formula, symmetry, case, method, remark, result, lab value
orthorhombic selenious anhydride, P2_12_12_1, -, HISS, -, calculated widest gap near the Fermi level 5.450 eV; calculated gap between filled and empty levels 5.450 eV, -
monoclinic SnHfSSe3, P2/m, -, HSE06+D3(BJ), -, calculated widest gap near the Fermi level 0.218 eV; calculated gap between filled and empty levels 0.218 eV, -
ScOCl, -, "Br substituting for Cl in a sheet, 1 in 8", r²SCAN, -, calculated widest gap near the Fermi level 4.357 eV; calculated gap between filled and empty levels 4.357 eV, -
SrBe2PAs, I4mm, "neutral As vacancy, 25-atom cell", PBEsol+D3(BJ), -, calculated widest gap near the Fermi level 0.620 eV; calculated gap between filled and empty levels 0.000 eV, -
stannite HgCu2SiTe4, I-42m, "Mn substitutional on Hg, sublattice concentration 1/4", r2SCANh, -, calculated widest gap near the Fermi level 0.776 eV; calculated gap between filled and empty levels 0.776 eV; net spin moment of the cell 5 μB; largest spin moment on one atom 4.604 μB, -
triclinic Sn3ZrS7Se, P1, "As substitutional on S (site 3 of 7), sublattice concentration 1/14", DD-RSH-CAM, -, calculated widest gap near the Fermi level 0.412 eV; calculated gap between filled and empty levels 0.412 eV; net spin moment of the cell 1 μB; largest spin moment on one atom 0.456 μB, -
orthorhombic SnSCNF, Pnma, -, HSE12+SOC, -, calculated widest gap near the Fermi level 3.926 eV; calculated gap between filled and empty levels 3.926 eV, -
BaSe3, Cmcm, -, TM, -, calculated widest gap near the Fermi level 0.295 eV; calculated gap between filled and empty levels 0.295 eV, "BaSe3 (P-421m): band gap = 1.6 eV (powder, optical absorption edge)"
rhombohedral PtZnSr3O6, R-3c, "B substitutional on Zn, sublattice concentration 1/4", r²SCAN, -, calculated widest gap near the Fermi level 1.601 eV; calculated gap between filled and empty levels 0.021 eV, -
MoMnF5, C2/c, -, GGA-PBEsol, -, calculated widest gap near the Fermi level 0.971 eV; calculated gap between filled and empty levels 0.971 eV, -
tetragonal RbCl2, I4/mmm, "neutral Rb interstitial, supercell size: 30 atoms", HSE, "doubtful: the run may have ended in a false, metastable or unconverged electronic or spin state", calculated widest gap near the Fermi level 2.257 eV; calculated gap between filled and empty levels 0.000 eV; largest spin moment on one atom 0.128 μB, -
ilmenite CdSnO3, R-3, "Hf substituting for Sn, 1 in 8", RS-DDH, -, calculated widest gap near the Fermi level 3.542 eV; calculated gap between filled and empty levels 3.542 eV, "undoped CdSnO3 (ilmenite, R-3): band gap = 3.07 eV"
Te4O9, R-3, "Pt substituting for Te (6-fold site), 1 in 8", rev-vdW-DF2, -, calculated widest gap near the Fermi level 1.603 eV; calculated gap between filled and empty levels 0.000 eV, -
monoclinic Al2Sr3P4, C2/c, -, r²SCAN, -, calculated widest gap near the Fermi level 1.629 eV; calculated gap between filled and empty levels 1.629 eV, -
orthorhombic calcium metagermanate perovskite, -, -, RS-DDH, -, calculated widest gap near the Fermi level 4.645 eV; calculated gap between filled and empty levels 4.645 eV, -
tetragonal ordered Ta0.5Nb0.5O2, I4_1, -, DD-r2SCANH+SOC, -, calculated widest gap near the Fermi level 2.017 eV; calculated gap between filled and empty levels 1.156 eV, -
La2Cl5At, Pm, -, LDA, -, calculated widest gap near the Fermi level 2.697 eV; calculated gap between filled and empty levels 2.697 eV, -
enargite Cu3AsS4, -, -, GW (G₀W₀@r2SCAN), -, calculated widest gap near the Fermi level 0.807 eV; calculated gap between filled and empty levels 0.480 eV, band gap = 1.24 eV
tetragonal indium digermanate, I4_1/amd, "Bi substitutional on In, sublattice concentration 1/8", SOGGA11, -, calculated widest gap near the Fermi level 1.713 eV; calculated gap between filled and empty levels 1.713 eV, undoped In2Ge2O7 (C2/m): band gap = 4.43 eV
cassiterite (tin(IV) oxide), -, "Zr substitutional on Sn, 12.5% Zr-doped", HSE, -, calculated widest gap near the Fermi level 3.356 eV; calculated gap between filled and empty levels 3.356 eV, undoped SnO2 (P42/mnm): band gap = 3.6 eV (0 K)
tetragonal distrontium stannate, P4_2/ncm, "Bi substitutional on Sn, sublattice concentration 1/4", DD-RSH-CAM, -, calculated widest gap near the Fermi level 1.861 eV; calculated gap between filled and empty levels 0.000 eV, "undoped Sr2SnO4 (Cmce): optical gap = 4.6 eV (roughly, at an unstated temperature, by optical absorption)"
ilmenite-type zinc metagermanate, R-3, "Mn substitutional on Ge, sublattice concentration 1/8", r2SCAN0, -, calculated widest gap near the Fermi level 5.406 eV; calculated gap between filled and empty levels 5.406 eV; net spin moment of the cell 3 μB; largest spin moment on one atom 2.801 μB, -
MgLu2TiO6, P21/c, "neutral Ti vacancy, 40-atom cell", AM05, -, calculated widest gap near the Fermi level 2.935 eV; calculated gap between filled and empty levels 0.000 eV, -
triclinic CsPH, P1, -, HSE, -, calculated widest gap near the Fermi level 2.731 eV; calculated gap between filled and empty levels 2.731 eV, -
w-BN, P63mc, "Ga substituting for B, 1 in 36", evGW0@r2SCAN, -, calculated widest gap near the Fermi level 6.712 eV; calculated gap between filled and empty levels 6.712 eV, "undoped BN (phase not stated): band gap = 6.4 eV (300 K, indirect)"
alpha-Bi2SeO5, -, "neutral Se vacancy, supercell size: 32 atoms", r2SCAN+rVV10, -, calculated widest gap near the Fermi level 1.626 eV; calculated gap between filled and empty levels 1.020 eV, -
zircon-type yttrium vanadate, -, "Re substitutional on Y, sublattice concentration 1/8", r2SCANh, doubtful, calculated widest gap near the Fermi level 1.779 eV, undoped YVO4 (I41/amd): band gap = 3.5 eV (host of activated phosphor)
Mg2SiO4, P-3m1, "Pt substituting for Mg (site 2 of 2), 25% Pt", r2SCAN+D3(BJ), -, calculated widest gap near the Fermi level 1.412 eV; calculated gap between filled and empty levels 1.412 eV, "undoped Mg2SiO4 (forsterite, Pnma): band gap = 8.4 eV (single crystal)"
monoclinic AlGaInN3, Cc, -, HSEsol, -, calculated widest gap near the Fermi level 2.843 eV; calculated gap between filled and empty levels 2.843 eV, -
MgCd3S4, P3m1, -, WC, -, calculated widest gap near the Fermi level 1.524 eV; calculated gap between filled and empty levels 1.524 eV, -
shortite Ca2Na2C3O9, -, "Cl substitutional on O (site 3 of 4), 2.78% Cl-doped", HSE, -, calculated widest gap near the Fermi level 3.258 eV; calculated gap between filled and empty levels 3.258 eV; net spin moment of the cell 1 μB; largest spin moment on one atom 0.216 μB, "undoped Ca2Na2C3O9 (Amm2): optical gap = 6.05 eV (powder, UV cutoff edge in diffuse reflectance)"
ilmenite-type magnesium metagermanate, R-3, -, DD-r2SCANH, -, calculated widest gap near the Fermi level 7.526 eV; calculated gap between filled and empty levels 7.526 eV, "MgGeO3 (Pbca): optical gap = 5.68 eV (polycrystal, 295 K, diffuse reflectance)"